orthorhombic CoPt6Ni5 (Cmmm, orthorhombic) by DFT (PBEsol) => volume 12.9 Å³ per atom
RaAgSF (P4/nmm) by HSE06 hybrid DFT => lattice constant a 4.340 Å, lattice constant c 9.549 Å, density 7.109 g/cm³, mean distance to the nearest neighbour 2.703 Å, shortest distance from F to its first shell of neighbours 2.714 Å, longest distance from F to its first shell of neighbours 3.069 Å
Ca2AuCu4As3 (P-4m2), -1.2% biaxial strain in the (001) plane by r2SCAN meta-GGA (remark: doubtful) => energy relative to the unstrained cell 1.583 meV/atom
tetragonal ZnY2GeN4 (I-42m, tetragonal) by vdW-DF2 => theoretical band gap 0.55 eV
Cd2Zn3Se3Te2 (R3m), at 2 GPa by GW (G₀W₀@r²SCAN) => theoretical smallest direct gap 1.051 eV
ScNi2Pt2Au (Imm2), +0.8% biaxial strain in the (001) plane by PBEsol+DMFT => largest lasting moment of a d shell in the paramagnet 0.238 μB, largest instantaneous moment of a d shell 1.033 μB, mass enhancement of the quasiparticles 1.591
M-type LuTaO4 (C2/c), -1% biaxial strain in the (100) plane by r2SCAN meta-GGA => volume 11.8 Å³ per atom; vs experiment: unstrained LuTaO4 (P2/c): volume 11.92 Å³/atom (diffraction)
triclinic Ba4Si2N4Br2ICl (P1, triclinic), on the lattice of Ba4C2N4Br2ICl by DFT (PBEsol) => electron effective mass 0.44 electron masses